First-principles data

## Sc2Y2BBr5 (space group C2/m), Se substitutional on Br (next to 3 Sc and 1 Y), site fraction 1/15
rMS-RPBEl results
remark: doubtful: it includes the strain energy of another functional's geometry
energy of substitution: -0.43 eV

## Co3Fe(100) slab (space group I4/mmm), 8.7 Å thick layer
HSE06 results
net magnetization: 2.19 μB/atom

## Ge3SiC (space group Cm), P substitutional on C (next to 3 Ge and 1 Si), site fraction 1/6
HSE06 results
energy of substitution: -1.27 eV

## Cu8Ti (space group I4/mmm)
PET-OMat-S (machine-learned potential) results
bulk modulus K: 139 GPa

## Pt2PuSi2 (space group P4/nmm), Ga substitutional on Si (4-fold site), 25% Ga-doped
AM05 results
remark: not the ground state
average DOS within approximately ±0.4 eV of the Fermi level: 1.831 states/eV per atom
spin polarization around the Fermi energy: 70.95 %
total spin moment ms of the cell: 10.45 μ_B
maximum site-projected spin moment: 5.042 μ_B

## Y4C5 (space group Pbam), La substituting for Y (5-fold site), 1 in 16
MACE-MPA-0 (machine-learned potential) results
energy of substitution: 0.57 eV

## Al2CoRu2(101) slab (space group I4/mmm), 9.0 Å thick layer
PBEsol results
average DOS within approximately ±0.2 eV of the Fermi level: 1.075 states/eV per atom
spin polarization around the Fermi energy: -38.50 %
maximum site-projected spin moment: 1.770 μ_B

## PtSn3S8 (space group R-3m), neutral Pt antisite on the S site (next to 3 Sn), 24-atom host supercell, chemical potentials taken from the elemental phases
r²SCAN+D3(BJ) results
formation energy E_f: 1.64 eV

## NiRh8(110) slab (space group I4/mmm), 5.6 Å thick layer
PBEsol results
average DOS within approximately ±0.2 eV of the Fermi level: 1.620 states/eV per atom

## AuCu2InSn4 (space group P-3m1), Pt substituting for Cu, 1 in 8
PBEsol results
average DOS within approximately ±0.4 eV of the Fermi level: 0.420 states/eV per atom

## AuLaAs(11-20) slab (space group P63/mmc), 8.8 Å thick layer
N12 results
E_vac − EF: 3.46 eV

## FeLaSi3 (space group I4mm), neutral vacant Fe site, 25-atom host supercell, chemical potentials taken from the elemental phases
HSE06 results
remark: doubtful: it includes the strain energy of another functional's geometry
formation energy E_f: 0.55 eV

## Au2Rb4O(010) slab (space group C2/m), 4.3 Å thick layer
vdW-DF-cx results
ionisation energy: 2.22 eV

## ZnBeS2(010) slab (space group Pmn21), 14.5 Å thick layer
PBEsol results
ionisation energy: 6.00 eV

## SnCaO3 (space group R-3), Nb substitutional on Sn, site fraction 1/8
DD-r²SCANH results
theoretical largest gap near EF: 3.842 eV
theoretical energy of the lowest unoccupied state relative to the highest occupied state: 2.357 eV
total spin moment ms of the cell: 1 μ_B
maximum site-projected spin moment: 0.556 μ_B
experiment: undoped SnCaO3 (R-3): band gap 4.4 eV (powder, optical absorption)

## Mn2GeI6 (space group P-31m), isolated sheet, 1L nanosheet
HSEsol results
remark: not the ground state
electron affinity: 2.91 eV

## In4P2AsSb(11-20) slab (space group P3m1), 6.4 Å thick layer
HISS results
electron affinity: 4.05 eV

## CuLa3(100) slab (space group Imm2), 9.0 Å thick layer
BEEF-vdW results
average DOS within approximately ±0.2 eV of the Fermi level: 1.416 states/eV per atom

## TiRb2Br4I2(010) slab (space group C2/m), 11.2 Å thick layer
r²SCAN results
electron affinity: 4.82 eV

## GaInYN3(100) slab (space group P21), 10.6 Å thick layer
SCAN+rVV10 results
ionisation energy: 5.93 eV

## Al3Ga3P5Sb (space group Cm), Ge substitutional on Al (site 1 of 3), site fraction 1/9
PET-MAD-S 1.6+D3(BJ) (machine-learned potential) results
energy of substitution: 1.49 eV

## Bi2Pt2HfMg (space group I-42d)
r²SCAN results
remark: doubtful: it includes the strain energy of another functional's geometry
E_f: -0.72 eV per atom

## ordered Mg0.2Cd0.8S(11-20) slab (space group R3m), 6.2 Å thick layer
r²SCAN results
electron affinity: 3.76 eV

## Mn2Cu2Ca3Sb4 (space group P-3m1)
PBEsol+DMFT results
maximum long-time d-shell magnetic moment in the paramagnetic phase: 3.850 μ_B
maximum short-time (τ = 0) d-shell moment: 3.946 μ_B